Calculated properties

DFT (PBEsol) predicts that monoclinic LiNiO<sub>2</sub> (space group C2/m) (remark: doubtful: it includes the strain energy of another functional's geometry) has an energy relative to the R-3m structure of -2.30 meV/atom. DFT (PBE) gives hexagonal HgZnS<sub>2</sub> (space group P6<sub>3</sub>mc) (4.5 GPa) a hole mass (harmonic mean over directions) of 0.208 m_e. PW91 predicts that Ag4Cu3In3 (space group Amm2) has a density of states within about 0.2 eV of the Fermi level of 0.276 states/eV per atom. AM05 predicts that monoclinic CuInW<sub>2</sub>O<sub>8</sub> (space group C2/c) ((001) in-plane biaxial strain of -1%) has an energy relative to the unstrained cell of 1.354 meV/atom and a mean in-plane stress, positive in tension of -1.978 GPa. MACE-MPA-0 (machine-learned potential) gives orthorhombic TiNbO<sub>4</sub> (space group Pmn2<sub>1</sub>) a volume of 11.5 Å³/atom. r2SCAN meta-GGA predicts that tetragonal Sr<sub>2</sub>ZrTiO<sub>6</sub> (space group I4/m) has a volume of 12.9 Å³/atom. DFT (PBEsol) gives monoclinic SnGeSi (space group Cm) (remark: doubtful: it includes the strain energy of another functional's geometry) a formation energy of 0.08 eV/atom. DFT-LDA gives GeSi5N8 (space group Pm) a hole mass (harmonic mean over directions) of 1.050 m_e. GW (G0W0 from LDA) gives HfSnO4 (space group P4/mmm) (at 12 GPa) a calculated band gap of 2.47 eV. HSE06 hybrid DFT predicts that rhombohedral Cs<sub>2</sub>TiCl<sub>3</sub>Br<sub>3</sub> (space group R3m) (3 GPa) has a calculated smallest direct gap of 2.680 eV. r²SCAN+D4 predicts that rhombohedral Bi<sub>5</sub>Sb<sub>3</sub> (space group R3m) has an elastic constant C44 of 18.32 GPa, a Poisson's ratio (Hill average) of 0.271, a longitudinal speed of sound in a polycrystal of 2.656 km/s, a transverse speed of sound in a polycrystal of 1.489 km/s and an elastic Debye temperature of 152.0 K. DFT (PBE) gives trigonal FeCoPd (space group P3m1) a lattice constant a of 2.698 Å, a lattice constant c of 6.202 Å, a density of 9.394 g/cm³ and a mean distance to the nearest neighbour of 2.498 Å. DFT (PBE) predicts that monoclinic HfTi<sub>2</sub>TaN<sub>4</sub> (space group P2/m) has a density of 10.13 g/cm³, a mean distance to the nearest neighbour of 2.170 Å, a lattice constant a of 5.350 Å, a lattice constant b of 3.094 Å, a lattice constant c of 5.368 Å and a β of the conventional cell of 109.4 °. WC predicts that B1 CsF (2 GPa) has a hole mass (harmonic mean over directions) of 1.711 m_e. r²SCAN+rVV10 gives hexagonal BAs (space group P-6m2) a lowest optical phonon at the zone centre (negative if imaginary) of 27.82 cm⁻¹. HSEsol gives tetragonal CsNa<sub>2</sub>CuSe<sub>2</sub> (space group P4mm) (at the lattice parameters of CsNa<sub>2</sub>CuTe<sub>2</sub>) a calculated band gap of 1.32 eV. r2SCAN meta-GGA gives orthorhombic LiBiI<sub>4</sub> (space group Imma) ((001) in-plane biaxial strain of +0.5%) a volume of 39.4 Å³/atom. r2SCAN meta-GGA predicts that MnFe2PtB2 (space group Cmm2) has a density of states within about 0.4 eV of the Fermi level of 0.467 states/eV per atom, a spin polarisation near the Fermi level of -28.37 % and a largest spin moment on one atom of 3.353 μB. rigid-ion Morse (force field) gives tetragonal perovskite BaTiO<sub>3</sub> (-1.2% strain applied along the [001] axis) (remark: doubtful; without LO-TO splitting) a highest zone-center phonon frequency of 652 cm-1. Experiment gives unstrained BaTiO3 (P4mm) a highest zone-centre phonon of 515 cm⁻¹ (single crystal, Raman). r2SCAN meta-GGA gives Ag2CoSnO4 (space group Pc) a net magnetic moment of 0.00 μB/atom. DFT (PBE) predicts that monoclinic Mg<sub>5</sub>ZnO<sub>6</sub> (space group C2/m) ((001) in-plane biaxial strain of -1%) has an energy relative to the unstrained cell of 2.144 meV/atom and a mean in-plane stress, positive in tension of -3.351 GPa. DFT (PBE) gives rhombohedral KLiTa<sub>2</sub>O<sub>6</sub> (space group R3) (3 GPa) a volume of 12.3 Å³/atom. DFT (PBE) predicts that hexagonal Pt<sub>2</sub>Ge (space group P6<sub>3</sub>/mmc) has a density of 16.09 g/cm³, a mean distance to the nearest neighbour of 2.592 Å, a lattice constant a of 4.232 Å, a lattice constant c of 6.159 Å and a mean distance from the Pt site to its first shell of neighbours of 2.832 Å. HSE06 hybrid DFT predicts that MgCdF4 (space group Cmmm) (+3% biaxial strain in the (010) plane) has a calculated band gap of 6.12 eV.